Computed values

- ThSnSe$_3$ (P2$_1$/m): SCAN heat of formation -1.30 eV per atom
- full-Heusler TiFe2Ge (Fm-3m): PBEsol+DMFT largest long-lived d-shell local moment in the paramagnetic state 0.074 μ_B, largest equal-time local magnetic moment of any d shell 1.636 μ_B
- Gd$_2$NiZn$_3$ (Pmm2): rMS-RPBEl N(E) within ~0.2 eV of E$_F$ 0.714 states/eV per atom, spin polarization ratio near the Fermi energy 12.31 %, largest local spin magnetic moment μ$_{spin}$ 6.972 μ_B
- AsS (Fm$\bar{3}$m): PBEsol+D3 (remark: doubtful: it includes the strain energy of another functional's geometry) heat of formation 0.04 eV per atom [expt.: As4S4 (P21/c): formation enthalpy = -138.1 kJ/mol (298.15 K, derived from fluorine bomb calorimetry)]
- Nb2Pd3Ag (P4mm): DFT (r2SCAN) N(E) within ~0.2 eV of E$_F$ 0.639 states/eV per atom
- C$_3$H$_3$N$_7$O$_3$ (P$\bar{1}$), (100) plane strained biaxially by +0.8%: r2SCAN+D3(BJ) m$_e$* 9.26 m_0
- SnWSSe3 (Pm): rVV10 N(E) within ~0.2 eV of E$_F$ 0.247 states/eV per atom
- ordered InP$_{0.5}$As$_{0.5}$ (P$\bar{4}$m2): PBEsol+D3(BJ) calculated electronic band gap 0.00 eV
- ReFe$_6$Ge$_6$ (P6/mmm): PBEsol+DMFT largest long-lived d-shell local moment in the paramagnetic state 1.316 μ_B, largest equal-time local magnetic moment of any d shell 2.068 μ_B, mass enhancement m*/m 3.231
- TiCu$_3$ (Pm$\bar{3}$m): mBEEF heat of formation 0.07 eV per atom
- ordered Ba$_{0.5}$Sr$_{0.5}$Pb$_2$O$_3$ (Amm2): DFT (PBEsol) harmonic average of the effective mass of holes over crystal directions 0.597 m_0
- Ir$_4$Mn (C2/m), external pressure of 8 GPa: DFT (PBEsol) volume 13.3 Å3/atom
- In5Au2SnSb (Imm2): PET-OMat-S (machine-learned potential) (remark: doubtful: it relaxed to a cell whose proportions differ from the given one's by over 8%) Hill shear modulus 4.01 GPa, E$_{Hill}$ 11.65 GPa, polycrystalline Poisson's ratio ν (Hill average) 0.454, v$_L$ (polycrystal) 2.421 km/s, v$_t$ (polycrystal) 0.705 km/s, Θ$_D$ (elastic) 79.12 K
- pyrite-type PbO$_2$, uniaxial strain ε = +1.5% along [001]: DFT (r2SCAN) volume 13.0 Å3/atom [expt.: unstrained PbO2 (P42/mnm): volume = 13.88 Å³/atom (diffraction)]
- CuZrP$_2$ (P4/nmm), external pressure of 1.5 GPa: r2SCAN+D3(BJ)-ATM calculated electronic band gap 0.00 eV
- Sc2Cu6Ge (C2/m), at 3 GPa: DFT (r2SCAN) calculated electronic band gap 0.00 eV